DFT results

[PET-OMat-S (machine-learned potential)] hexagonal WAs2 (P6422, hexagonal): lowest zone-center optical phonon frequency (negative if imaginary) = -77.71 cm^-1
[mTASK] InAlO3 (P21/m): theoretical band gap Eg = 4.6 eV
[MACE-MPA-0 (machine-learned potential)] RhNiCuAl3 (P4mm): lowest zone-center optical phonon frequency (negative if imaginary) = 105.6 cm^-1
[r²SCAN+rVV10] tetragonal Ga4NP2As (I-42m, tetragonal): theoretical band gap Eg = 1.1 eV
[MS-PBEl] cubic ZrRu2Sn (Fm-3m, cubic), (001) biaxial strain, ε = +1%: mean atomic volume = 17 Å³ per atom
[LDA (VWN)] cubic HfCo2Ga (Fm-3m, cubic), -1% strain applied along the [111] axis: magnetization M = 0.2 μ_B/atom; vs experiment: unstrained HfCo2Ga (Fm-3m): saturation moment per atom 0.15 μB
[PBEsol] orthorhombic MoP2 (Cmc21, orthorhombic), -1.5% strain applied along the [100] axis: mean atomic volume = 14 Å³ per atom
[HSEsol] Ti4N3 (Cmmm), -1.5% uniaxial strain along [010]: theoretical band gap Eg = 0.0 eV
[HSE06] rhombohedral GeBi2Te4 (R-3m, rhombohedral): theoretical band gap Eg = 1.0 eV; vs experiment: band gap 0.23 eV
[PET-OMAD-S (machine-learned potential)] cubic Au4Pb4BiSb3 (P-43m, cubic): highest Γ-point phonon frequency of the simulation cell = 113.3 cm^-1, E_mix (ref. AuPbSb and AuPbBi, both F-43m) = -1.573 meV/atom
[r²SCAN] NaLuRuH6 (F-43m) (remark: without LO-TO splitting): top zone-centre optical mode = 1919 cm^-1
[r²SCAN] orthorhombic HfRu2TiO8 (Cmmm, orthorhombic): mean atomic volume = 11 Å³ per atom
[optB88-vdW] monoclinic TaNb3P3N (Cm, monoclinic) (remark: doubtful: it includes the strain energy of another functional's geometry): E_f = -1.0 eV/atom
[r²SCAN+D3(BJ)] 2H-TaS2, +3% strain applied along the [11-20] axis: mean atomic volume = 20 Å³ per atom; vs experiment: unstrained TaS2 (P63/mmc): volume 19.18 Å³/atom (diffraction)
[r²SCAN+rVV10] tetragonal NaInBr4 (I-4, tetragonal): mean atomic volume = 36 Å³ per atom; vs experiment: NaInBr4 (P212121): volume 32.80 Å³/atom (diffraction)
[LDA] trigonal TiCo2ZnGe2 (P-3m1, trigonal): mean atomic volume = 13 Å³ per atom